Computed values

[r2SCAN+rVV10] titanium nitride iodide (space group Pca2_1, No. 29): mean atomic volume = 25.6 Å3/atom [experiment: TiNI (Pmmn): volume = 20.68 Å³/atom (diffraction)]
[r2SCAN] SrSiF6 (space group R-3m): mean atomic volume = 11.6 Å3/atom
[r2SCAN+U+rVV10] NbWCl6 (space group C2, No. 5): mean atomic volume = 23.2 Å3/atom
[r2SCAN] CsBaF3 (space group R-3, No. 148): mean atomic volume = 26.2 Å3/atom
[PBE] MnSn (space group P6_3/mmc, No. 194): mean atomic volume = 20.1 Å3/atom
[r2SCAN] Li2TcCl6 (space group R-3, No. 148): mean atomic volume = 22.4 Å3/atom
[r2SCAN] TlNiCoSe2 (space group P4/nmm, No. 129): mean atomic volume = 20.6 Å3/atom
[r2SCAN] CsPb3O6 (space group C2/m, No. 12), without spin polarization: mean atomic volume = 21.0 Å3/atom
[r2SCANh] thallium(III) arsenate (space group I4_1/a, No. 88): mean atomic volume = 11.6 Å3/atom
[r2SCAN] LaNiHgH2 (space group P6_3/mmc, No. 194): mean atomic volume = 14.8 Å3/atom
[r2SCAN+rVV10] K2PdO2 (space group Immm, No. 71): mean atomic volume = 15.8 Å3/atom
[r2SCAN+rVV10] RbTlO2 (space group R-3m, No. 166): mean atomic volume = 16.6 Å3/atom
[PBE] Ruddlesden-Popper Sr3Cr2O7 (space group I4/mmm, No. 139): mean atomic volume = 12.4 Å3/atom
[HSE06] lithium bicarbonate (space group Cc, No. 9): mean atomic volume = 9.8 Å3/atom
[r2SCAN+rVV10] KYTiS4 (space group Pmma, No. 51): mean atomic volume = 26.4 Å3/atom
[rev-vdW-DF2] zirconium monochloride (space group R-3m, No. 166): mean atomic volume = 22.5 Å3/atom [experiment: volume = 22.37 Å³/atom (diffraction)]
[r2SCAN+U] K5Mo11O31 (space group P2, No. 3): mean atomic volume = 13.1 Å3/atom
[r2SCAN+U] Ca2MnPoO6 (space group P2_1/m, No. 11): mean atomic volume = 12.6 Å3/atom
[r2SCAN+U+rVV10] NaCrCl3 (space group I4/mcm, No. 140): mean atomic volume = 26.7 Å3/atom
[r2SCAN+rVV10] FeUN2Br2 (space group Cmcm, No. 63): mean atomic volume = 19.3 Å3/atom
[r2SCAN] La2Co (space group P-3m1): mean atomic volume = 30.4 Å3/atom
[r2SCAN+rVV10] V2MoO8 (space group Cmm2, No. 35): mean atomic volume = 12.9 Å3/atom [experiment: volume = 13.18 Å³/atom (diffraction)]
[HSE06] Y2NCl3 (space group P2_1/m, No. 11): mean atomic volume = 23.9 Å3/atom [experiment: Y2NCl3 (C2/m): volume = 21.86 Å³/atom (diffraction)]
[r2SCAN+rVV10] NaCuBe2O4 (space group C2/m, No. 12): mean atomic volume = 9.9 Å3/atom
[r2SCAN+D4] nitrogen dioxide (space group P3_1, No. 144): mean atomic volume = 12.9 Å3/atom [experiment: NO2 (P21/c): volume = 13.54 Å³/atom (228 K, diffraction)]
[r2SCAN+U] MnAl2O5 (space group C2/m): mean atomic volume = 9.7 Å3/atom
[PBE] Li2HgPd2O4 (space group C2/m, No. 12): mean atomic volume = 13.3 Å3/atom
[r2SCAN+U] TlCrF3 (space group P2_1/c, No. 14): mean atomic volume = 16.5 Å3/atom
[r2SCAN] Eu2Ru3IrAs4 (space group C222, No. 21): mean atomic volume = 19.2 Å3/atom
[r2SCAN] Cs3Rb(O2)2 (space group C2, No. 5): mean atomic volume = 25.2 Å3/atom
[r2SCAN+rVV10] PdIF (space group Pc, No. 7): mean atomic volume = 21.4 Å3/atom
[r2SCAN+rVV10] TeSe2 (space group C2, No. 5): mean atomic volume = 28.8 Å3/atom